First-principles data

With r2SCAN meta-GGA, we obtain for NaCaCuCl₄ (space group Pnma, No. 62) a volume of 24.2 Å³/atom.
With r²SCAN+U, we obtain for VO2 (space group P4/nmm) a volume of 10.6 Å³/atom. In experiments on VO2 (P21/c), the volume is 9.84 Å³/atom (diffraction).